Calculated properties

## NaZnCO₃F (No. 187), at 6 GPa
PBE results
mean atomic volume: 11.0 A^3/atom

## L12 LaPb₃ (No. 221)
MACE-MPA-0 (machine-learned potential) results
mean atomic volume: 30.5 A^3/atom
lab value: volume = 30.16 Å³/atom (diffraction)

## CsRbTiF₆ (No. 156)
LAK results
calculated lowest direct bandgap: 5.634 eV

## MnPd₂ (No. 62), +1% uniaxial strain along [001]
CHGNet 0.3.0 (machine-learned potential) results
remark: doubtful: it relaxed to a cell whose proportions differ from the given one's by over 8%
energy relative to the unstrained structure: 0.226 meV atom⁻¹
stress along the uniaxial loading direction (positive for tension): 0.488 GPa